According to rVV10, Th2Se5 in Pbcn has a cell volume per atom of 26 Å^3/atom. Experiment gives it a volume of 24.07 Å³/atom (diffraction).